Computed values

triclinic C10H14O4Pt [P-1]; DD-RSH-CAM; computed minimum direct band gap: 5.542 eV
antiperovskite Ba3SnO; LC-ωPBE; computed minimum direct band gap: 3.486 eV
rhombohedral Ba2PdSe [R-3m]; hybrid DFT (HSE06); computed minimum direct band gap: 1.152 eV; Voigt–Reuss–Hill shear modulus: 17.61 GPa; Hill-averaged Young's modulus: 45.34 GPa; C11: 57.20 GPa; C12: 21.97 GPa; C13: 26.17 GPa
CdMg3Te4 [Pmm2]; DFT (LDA); computed minimum direct band gap: 1.876 eV; vs lab value: CdMg3Te4 (alloy, F-43m): band gap = 2.8 eV (film)
monoclinic In2Se5 [Cc], uniaxial strain ∥ [100]: -1%; HSE06+D3(BJ); computed minimum direct band gap: 2.046 eV
monoclinic C18H16O2 [P2_1/c]; RS-DDH; computed minimum direct band gap: 4.808 eV
BaB2PbO6 [R-3]; B1WC; computed minimum direct band gap: 4.209 eV
orthorhombic LaLu2TaO7 [Cmcm]; r2SCAN0; computed minimum direct band gap: 6.426 eV; median of the optical transition energies: 11.85 eV
monoclinic C6H4ClNO [P2_1]; r2SCAN+D3(BJ); computed minimum direct band gap: 0.899 eV
KBa2O6Br [Fm-3m]; PBE0; computed minimum direct band gap: 4.087 eV
orthorhombic Pb3O4 [Pbam], uniaxial strain ∥ [100]: +0.5%; hybrid DFT (HSE06); computed minimum direct band gap: 2.642 eV; directional harmonic mean hole mass ⟨1/mh*⟩⁻¹: 0.695 m_0
triclinic C10H8Br2F2Sb2Pt [P-1]; BEEF-vdW; computed minimum direct band gap: 0.300 eV